Calculated properties

| compound | symmetry | system | experiment | theory | result |
|---|---|---|---|---|---|
| cubic NO2 | Im-3, cubic | - | density = 1.979 g/cm³ (solid, 78 K) | r2SCAN+D4 | ρ 2.01 g/cm3; formation energy with respect to competing phases -67 meV per atom |
| tetragonal MnU2O6 | I4/mmm, tetragonal | - | - | r2SCAN+U | magnetization M 0.78 μ_B/atom |
| TlInTe2 | I-4m2 | - | - | r2SCAN+rVV10 | formation energy per atom -0.40 eV/atom |
| CsTlSe | C2/m | - | - | r2SCAN+rVV10 | magnetization M 0.00 μ_B/atom |
| tetragonal CuI | P4/nmm, tetragonal | - | CuI (F-43m): cohesive energy = 2.65 eV per atom; CuI (zincblende, F-43m): density = 5.667 g/cm³ | r2SCAN+rVV10 | ρ 6.06 g/cm3; formation energy with respect to competing phases 27 meV per atom; atomization energy per atom 2.96 eV/atom |
| monoclinic KBaMnO3 | P21/m, monoclinic | - | - | r2SCAN+U | largest site-resolved magnetic moment 3.22 Bohr magnetons; J_s 0.00 T; E(lowest non-FM order) − E(FM) -3 meV per magnetic atom |
| monoclinic TlSnSbSe3 | C2/m, monoclinic | - | - | HSE | theoretical minimum direct band gap 0.71 eV |
| rhombohedral KPt2S3 | R-3m, rhombohedral | - | - | GGA-PBE | formation energy per atom -0.70 eV/atom |
| monoclinic Co3Te2O10 | C2/m, monoclinic | - | - | r2SCAN+U+rVV10 | magnetization M 0.00 μ_B/atom |
| tetragonal Li2IBr | I-42d, tetragonal | - | - | r²SCAN | average volume per atom 28.9 A^3/atom |
| tetragonal CsRbAgF6 | I-4m2, tetragonal | - | - | r²SCAN | formation energy per atom -2.02 eV/atom |
| Ba(OH)2 | Cm | - | Ba(OH)2 (P21/c): volume = 12.48 Å³/atom (250 K, diffraction) | r2SCAN+rVV10 | average volume per atom 13.9 A^3/atom |
| monoclinic Na3ScF6 | P21/c, monoclinic | - | bulk modulus = 46 GPa (single crystal, high-pressure single-crystal X-ray diffraction) | r²SCAN | compression modulus 49 GPa |
| monoclinic NaCoF3 | Cc, monoclinic | - | - | GGA-PBE | magnetization M 0.00 μ_B/atom |
| orthorhombic Li2CaCo2N2 | Cmmm, orthorhombic | transition: Néel | - | r2SCAN linear response | Weiss temperature from linear-response exchange parameters -752 K |
| orthorhombic ThCoSi2 | Cmcm, orthorhombic | - | - | r²SCAN | formation energy per atom -0.77 eV/atom |